## Y2TaNbO8 [#3]
r2SCAN results
hole effective mass (harmonic mean over directions): 1.822 m_e

## LiNiO2 [I41/amd], Zn substituting for Li, 1 in 8
PBE results
a-axis lattice constant: 4.048 Å
c: 8.344 Å
average distance from the dopant site to its 4 nearest neighbors: 2.047 Å
per-atom volume change ΔV/V_0: 2.200 %

## Pd2Si [#139], neutral interstitial silicon (Si_i), under +1.5% of biaxial strain in the (001) plane, 24-atom cell, Si-rich
PBEsol results
energy of formation: 1.01 eV

## CuBi (10-10) [#194], 11.3 Å film
CHGNet 0.3.0 (machine-learned potential) results
surface energy σ: 0.37 J m-2

## BaMg2N2 (110) [#10], 8.0 Å film
r2SCAN+D4 results
remark: doubtful: the cells may differ in a second way, such as a distortion that only some of them made, so their differences needn't come from the stated change
E_vac − E_F: 2.61 eV

## AlAs, (110)-cut slab, about 12 Å thick, with N for the outermost As
PBE results
remark: doubtful
E_vac − E_F: 4.68 eV

## VNbO4 [#109]
WC results
DOS within ~0.4 eV of E_F: 0.406 states/eV per atom
spin polarization near the Fermi level: 94.40 %
maximum site-projected spin moment: 1.692 Bohr magnetons

## MnZnF2Cl2 (100) [#65], 13.6 Å film
PBEsol+U results
net spin moment: 0.83 Bohr magnetons per atom

## O3-type NaCrS2 (11-20), 5.3 Å film
PBEsol results
surface energy σ: 0.84 J m-2

## InAl3O6 [R3], Zn substituting for Al (site 1 of 3), 1 in 12
PBEsol results
net spin magnetization integrated over the cell: 0.999 Bohr magnetons
maximum site-projected spin moment: 0.082 Bohr magnetons

## Co2Cu3 (001) [#71], 12.6 Å film
PBEsol results
surface energy σ: 3.26 J m-2

## In3PAs2 [#156]
HSE06 results
calculated minimum direct energy gap: 0.716 eV
experimental value: In3PAs2 (alloy, F-43m): band gap = 0.7 eV (0 K, transmission edge and photoluminescence)

## Ti2NbN3 [#71]
MACE-MPA-0 (machine-learned potential) results
cell volume per atom: 10.0 Å^3/atom

## ZrGeO4 (010) [#65], 16.9 Å film
HSE06@PBE results
electron affinity χ: 5.72 eV

## Rb2SbCl6 [Fm-3m], (111) surface, 5.8 Å film
optB88-vdW results
E_vac − E_F: 5.48 eV

## In2PSb (11-20) [#156], 8.7 Å film
PBE results
remark: doubtful: it includes the strain energy of another functional's geometry
surface energy σ: 0.31 J m-2